DFT results

[r2SCAN] Ag₃In (space group P3̄m1): phonon-limited electrical resistivity ρc at room temperature = 5.739 micro-ohm cm, dimensionless electron–phonon coupling λel-ph = 0.352, electron MFP at room temperature = 17.70 nm
[PET-OMAD-S (machine-learned potential)] defect chalcopyrite CdIn₂Te₄ (space group I4̄): E_form = -0.32 eV/atom
[r2SCAN] CsCl-type CaPd: intrinsic resistivity at 300 K = 7.0 micro-ohm cm
[PBE+D3] B₂PSb (space group R3m), uniaxial [0001] strain of +3%, laterally clamped: total energy per atom referenced to zero strain = 12.15 meV per atom, uniaxial stress (+ tensile, − compressive) = 8.597 GPa
[PBEsol] chalcopyrite NaPN2 (space group I-42d), +1.5% biaxial strain in the (001) plane (remark: without LO-TO splitting): highest-frequency Γ mode without LO–TO splitting = 1072 cm-1
[PBE] Cu3Sn (space group Pm-3m): average DOS within approximately ±0.2 eV of the Fermi level = 0.301 states/eV per atom, mean Fermi velocity ⟨vF⟩ = 10.60 10⁵ m/s
[r2SCAN] delta-HfN, +2.4% biaxial (110) strain at constant perpendicular cell length: theoretical E_gap = 0.00 eV; vs observed: unstrained HfN (Fm-3m): band gap = 0 eV (a metal, no gap)
[LDA] cubic Laves phase LaAl2 (space group Fd-3m): average DOS within approximately ±0.2 eV of the Fermi level = 0.647 states/eV per atom
[PBEsol] 4H-Ag, input structure in space group P63/mmc (remark: doubtful): mean Fermi velocity ⟨vF⟩ = 13.63 10⁵ m/s
[r2SCAN] ZrSiC2 (space group P3m1): theoretical Eg (direct) = 1.129 eV
[PBEsol] ordered CdTe₀.₂₅S₀.₇₅ (space group Cm): density = 5.185 g/cc, ⟨dNN⟩ = 2.564 Å, lattice constant a = 15.66 Å, unit-cell parameter b = 4.250 Å, length of lattice vector c = 7.325 Å, lattice angle β of the conventional cell = 117.8 °
[BLYP] ScInGaN3 (space group P3m1), +0.75% biaxial strain in the (0001) plane: total energy per atom referenced to zero strain = 1.645 meV per atom, mean in-plane normal stress in the tension-positive convention = 2.854 GPa